Computed values

hexagonal boron monophosphide in P6_3/mmc, (0001) biaxial strain, ε = -0.75%; r²SCAN+rVV10; volume: 17.2 Å^3/atom [experiment: unstrained BP (F-43m): volume = 11.68 Å³/atom (diffraction)]
orthorhombic TiZr2C2 in Immm; HSE06; volume: 14.2 Å^3/atom
monoclinic ordered Cd0.5Zn0.5Se0.75Te0.25 in C2, (001) biaxial strain, ε = -1%; PET-MAD-S 1.6 (machine-learned potential); volume: 26.8 Å^3/atom
trigonal KAg3ZnC6N6 in P312; r²SCAN (remark: doubtful: it relaxed to a cell whose proportions differ from the given one's by over 8%); volume: 18.5 Å^3/atom
rhombohedral ordered CdS0.5Se0.5 in R-3m; rev-vdW-DF2; volume: 21.8 Å^3/atom
stannite Ag2ZnSiSe4; HSE06; volume: 24.4 Å^3/atom
orthorhombic Ga4Al3N3As4 in Imm2, (010) biaxial strain, ε = +3%; PBEsol; volume: 17.6 Å^3/atom
Cd2SnPbPAs3 in P1, +3% biaxial strain in the (001) plane; PET-OMat-S (machine-learned potential); volume: 30.2 Å^3/atom
rhombohedral CdGaPSe in R3m; PBEsol; volume: 23.7 Å^3/atom
monoclinic Si5S6 in C2/m; PBEsol; volume: 17.0 Å^3/atom
tetragonal Ti4RuCo4Ni in P4/mmm, (001) biaxial strain, ε = -1.5%; r²SCAN; volume: 12.4 Å^3/atom
rhombohedral Hg7Se5Te2 in R3m; r²SCAN; volume: 31.3 Å^3/atom
SnSSe in P63mc, +2% biaxial strain in the (0001) plane; PET-OMat-S+D3(BJ) (machine-learned potential); volume: 24.7 Å^3/atom
monoclinic Y2SSe2 in C2/m; PET-MAD-S 1.6 (machine-learned potential); volume: 27.7 Å^3/atom
AgCu8 in P-31m; PBEsol; volume: 12.0 Å^3/atom
CoCu6Al7 in P2/m, -0.75% biaxial strain in the (001) plane; PET-OMat-S (machine-learned potential); volume: 13.0 Å^3/atom
rhombohedral PdMnO2 in R-3m; r²SCAN; volume: 11.6 Å^3/atom
tetragonal LaCuGa3 in I4mm, [110] axis strained uniaxially by -1%; PBEsol; volume: 18.4 Å^3/atom [experiment: unstrained LaCuGa3 (I4mm): volume = 19.17 Å³/atom (293 K, diffraction)]
trigonal Zr3NbMg2C2 in P-3m1, P3m1 ordered phase, 0% dissimilar pairs; r²SCAN; volume: 18.4 Å^3/atom
cubic Mg6TiO8 in Fm-3m, [001] axis strained uniaxially by +2%; r²SCAN; volume: 10.1 Å^3/atom
Ni5B2 in Cmmm, spins ferromagnetic; HISS (remark: doubtful: the cell isn't fully relaxed); volume: 9.7 Å^3/atom
SrPbHf2O6 in Pmma, Pmma order with 33% unlike pairs; MACE-MPA-0 (machine-learned potential); volume: 14.1 Å^3/atom
Ti2IrGa3 in R-3m; r²SCAN; volume: 15.2 Å^3/atom
trigonal ordered Sr0.5Ca0.5AgAs0.5P0.5 in P-3m1, (0001) biaxial strain, ε = -1.5%; PBEsol; volume: 21.7 Å^3/atom